Computed values

crystal & symmetry & case & functional & remark & result & experiment \\
\hline
W3Re & Immm & +3% uniaxial strain along [001] & r2SCAN meta-GGA & - & lowest optical phonon at the zone centre (negative if imaginary) 93.69 cm⁻¹ & - \\
Ag5 Au1 Sn2 & Pmm2, no. 25 & at the lattice parameters of Ag$_5$CuSn$_2$ & DFT (PBEsol) & - & density of states within about 0.2 eV of the Fermi level 0.289 states/eV per atom & - \\
AlTaO$_4$ (aluminium tantalate) & P$\bar{4}$m2, no. 115 & - & DFT (PBEsol) & - & lattice constant a 3.386 Å; lattice constant c 5.108 Å; density 7.710 g/cm³; mean distance to the nearest neighbour 1.910 Å; shortest distance from O to its first shell of neighbours 1.910 Å; longest distance from O to its first shell of neighbours 1.910 Å & AlTaO4 (alumotantite, Pbcn): density = 7.47 g/cm³ \\
Cd2 Si2 Sr1 & P$\bar{3}$m1, no. 164 & - & DFT (PBEsol) & doubtful & Drude plasma energy (in the basal plane) 4.515 eV; Drude plasma energy (along c) 4.277 eV; resistivity times mean free path, ρλ (along c) 16.02 10⁻¹⁶ Ω m² & - \\
AgNO$_3$ (silver(I) nitrate) & R3c, no. 161 & - & SevenNet-0 (machine-learned potential) & - & elastic constant C44 4.61 GPa; Poisson's ratio (Hill average) 0.432; longitudinal speed of sound in a polycrystal 3.255 km/s; transverse speed of sound in a polycrystal 1.128 km/s; elastic Debye temperature 159.1 K & - \\
CoAl & Pm-3m & on the lattice of RuAl & DFT (PBEsol) & - & density of states within about 0.2 eV of the Fermi level 0.584 states/eV per atom; mean Fermi velocity 2.715 10⁵ m/s; largest spin moment on one atom 0.000 μB; Drude plasma energy (mean over directions) 3.711 eV; resistivity times mean free path, ρλ (mean over directions) 17.57 10⁻¹⁶ Ω m² & - \\
Na1 P1 Zn1 & P4/nmm, no. 129 & - & GW (G0W0 from PBE) & - & theoretical smallest direct gap 1.656 eV & - \\
Cd1 S3 Se3 Zn5 & Cm, no. 8 & biaxial ε$_∥$ = -1%, (001) plane & DFT (PBEsol) & - & volume 21.5 Å³/atom & - \\
CrNbO4 & Cmcm & - & r2SCAN meta-GGA & - & theoretical band gap 1.99 eV & CrNbO4 (alloy, P42/mnm): band gap = 2.39 eV (UV-vis diffuse reflectance) \\
Hf1 Nb1 O4 & P4/mmm, no. 123 & - & MACE-MPA-0 (machine-learned potential) & - & volume 10.8 Å³/atom & - \\
C5 Si1 & P3m1, no. 156 & (0001) plane strained biaxially by +1.5%, remaining dimensions unchanged & DFT (PBE) & - & theoretical band gap 1.44 eV & - \\
In3P2Sb & I-4m2 & - & DFT-LDA & - & lowest optical phonon at the zone centre (negative if imaginary) 42.68 cm⁻¹ & - \\
N4 Nb1 Zr3 & Cmmm, no. 65 & sheared by +2.25% between the [001] and [010] axes & PET-MAD-S 1.6 (machine-learned potential) & without LO-TO splitting & highest zone-center phonon frequency 505 cm-1 & - \\
InGa2AlO6 & Cm & -0.8% biaxial strain in the (001) plane & DFT (PBE) & - & theoretical smallest direct gap 1.821 eV & - \\
Ge1 Se4 Sn3 & Pm, no. 6 & biaxial ε$_∥$ = +1%, (001) plane & DFT-LDA & - & theoretical smallest direct gap 0.978 eV & - \\
Nb$_7$Co$_6$ μ phase & - & biaxial ε$_∥$ = +1.5%, (0001) plane & RPBE & - & density of states within about 0.4 eV of the Fermi level 1.125 states/eV per atom & - \\